{"formula": "RuNiGeSi", "sg": "P2_1/m", "case": "(001)-oriented surface, 6.5 Å thick film", "xc": "DFT (PBE)", "work function Φ [eV]": 4.65}
{"formula": "TiZrN2", "sg": "P4/mmm", "case": "(110)-oriented surface, 11.0 Å thick film", "xc": "DFT (r2SCAN)", "work function Φ [eV]": 2.30}
{"formula": "Ti3Sn", "sg": "Pm-3m", "case": "(111)-oriented surface, 4.8 Å thick film", "xc": "DFT (PBE)", "work function Φ [eV]": 4.24}
{"formula": "monteponite (CdO)", "case": "(110)-oriented surface, 8.3 Å thick film", "xc": "r2SCAN+rVV10", "work function Φ [eV]": 4.96}
{"formula": "Co2CSe", "sg": "Pmn2_1", "case": "(100)-oriented surface, 5.6 Å thick film", "xc": "AM05", "work function Φ [eV]": 4.88}
{"formula": "orthorhombic NiGe", "sg": "Pnma", "case": "(100) surface, 5.4 Å film", "xc": "DFT (PBEsol)", "work function Φ [eV]": 4.53}
{"formula": "Cu", "sg": "Fm-3m", "case": "(111) surface, 4.2 Å film", "xc": "RPBE", "work function Φ [eV]": 4.56, "expt.": "work function 4.94 eV (single crystal, (111) face, clean surface)"}
{"formula": "HfTiGe2", "sg": "Amm2", "case": "(010)-oriented surface, 5.7 Å thick film", "xc": "DFT (PBEsol)", "work function Φ [eV]": 4.10}
{"formula": "VN", "sg": "F-43m", "case": "(110)-oriented surface, 4.6 Å thick film", "xc": "DFT (PBEsol)", "work function Φ [eV]": 4.33, "expt.": "VN (Fm-3m): work function 3.56 eV"}
{"formula": "PtSn4", "sg": "Ccce", "case": "(001)-oriented surface, 6.5 Å thick film", "xc": "DFT (LDA)", "work function Φ [eV]": 4.33, "expt.": "PtSn4 (orthorhombic PtSn4, Ccce): work function 4.7 eV (film, (010) face, photoemission secondary electron cut-off)"}
{"formula": "bcc In", "case": "(110)-oriented surface, 10.5 Å thick film", "xc": "DFT (PBEsol)", "work function Φ [eV]": 3.85, "expt.": "In (phase not stated): work function 4.12 eV (polycrystal or average over low-index faces)"}
{"formula": "TiSTe", "case": "S-site P in a sheet, at an equibiaxial in-plane strain of +3%, 1 of every 12 replaced", "xc": "DFT (PBEsol)", "remark": "doubtful", "work function Φ [eV]": 5.23}
{"formula": "YbSi", "sg": "Cmcm", "case": "(001)-oriented surface, 7.7 Å thick film", "xc": "r2SCAN+rVV10", "work function Φ [eV]": 3.65}
{"formula": "Nb2As3P", "sg": "Cm", "case": "(010)-oriented surface, 10.0 Å thick film", "xc": "hybrid DFT (HSE06)", "work function Φ [eV]": 4.51}
{"formula": "alpha-WSi2", "case": "(100)-oriented surface, 6.5 Å thick film", "xc": "WC", "work function Φ [eV]": 5.00, "expt.": "WSi2 (I4/mmm): work function 4.7 eV (approximate mid-value of reported values)"}
{"formula": "AgSc", "case": "(110)-oriented film, thickness ≈ 7 Å", "xc": "DFT (PBE)", "work function Φ [eV]": 3.54}
{"formula": "Nb2AsP", "sg": "Imm2", "case": "(010)-oriented surface, 5.1 Å thick film", "xc": "DFT (r2SCAN)", "work function Φ [eV]": 4.45}
{"formula": "Cu3Sn", "sg": "P6_3/mmc", "case": "(0001)-oriented surface, 4.3 Å thick film", "xc": "DFT (r2SCAN)", "work function Φ [eV]": 4.44}
{"formula": "NbMnP", "sg": "Pnma", "case": "(010)-oriented surface, 7.2 Å thick film", "xc": "DFT (PBE)", "work function Φ [eV]": 4.29}
{"formula": "HfNbC2", "sg": "P-6m2", "case": "(11-20) surface, 8.0 Å film", "xc": "DFT (r2SCAN)", "work function Φ [eV]": 3.72}
{"formula": "Ti3AgS3", "sg": "P6_3/mmc", "case": "(0001)-oriented surface, 6.7 Å thick film", "xc": "DFT (PBEsol)", "work function Φ [eV]": 3.66}
{"formula": "TiSi", "sg": "Cmmm", "case": "(010)-oriented surface, 8.3 Å thick film", "xc": "PBE+rVV10L", "work function Φ [eV]": 3.69}
{"formula": "WAs", "sg": "I4_1md", "case": "(110)-oriented surface, 3.5 Å thick film", "xc": "AM05", "work function Φ [eV]": 4.35}
{"formula": "Si3CSn2", "sg": "Imm2", "case": "(010)-oriented surface, 5.9 Å thick film", "xc": "rSCAN", "work function Φ [eV]": 4.87}
{"formula": "TiMo3Te8", "sg": "Pm", "case": "atomically thin sheet, 1 layer thick", "xc": "PBE+D3(BJ)", "remark": "doubtful", "work function Φ [eV]": 4.83}
{"formula": "PtSTe", "sg": "P3m1", "case": "(11-20)-oriented surface, 5.8 Å thick film", "xc": "DFT (PBE)", "work function Φ [eV]": 5.19}
{"formula": "GeSSe", "sg": "P3m1", "case": "atomically thin sheet, 4 ML", "xc": "PBE+D3", "remark": "doubtful", "work function Φ [eV]": 5.94}
{"formula": "TaN", "case": "(11-20)-oriented film, ~7 Å thick, outermost Ta replaced by V", "xc": "DFT (r2SCAN)", "work function Φ [eV]": 4.01}
{"formula": "HfTiN2", "sg": "P-3m1", "case": "(10-10) surface, 10.5 Å film", "xc": "DFT (PBEsol)", "work function Φ [eV]": 4.12}
{"formula": "2H-BaMnO3", "sg": "P63/mmc", "case": "(11-20) surface, 11.5 Å film", "xc": "DFT (PBEsol)", "remark": "not the ground state", "work function Φ [eV]": 4.12}
{"formula": "Ta3CN2", "sg": "Amm2", "case": "(010)-oriented surface, 13.5 Å thick film", "xc": "DFT (PBEsol)", "work function Φ [eV]": 4.68}
{"formula": "CoRu", "sg": "R-3m", "case": "(11-20)-oriented surface, 9.0 Å thick film", "xc": "DFT (LDA)", "remark": "doubtful", "work function Φ [eV]": 4.47}